PET-MAD-S 1.6 (machine-learned potential) gives molybdenum monocarbide (#216) a volume of 13 Å^3/atom.

DFT-LDA predicts that WPdSi (#189) has a volume of 14 Å^3/atom.

Experiment gives HfSi2 (Cmcm) a volume of 16.23 Å³/atom (diffraction). PET-OMat-S (machine-learned potential) gives hafnium disilicide (#70) a volume of 16 Å^3/atom.

MACE-MPA-0 (machine-learned potential) gives In₂Ga₂As₃Sb (#38) a volume of 28 Å^3/atom.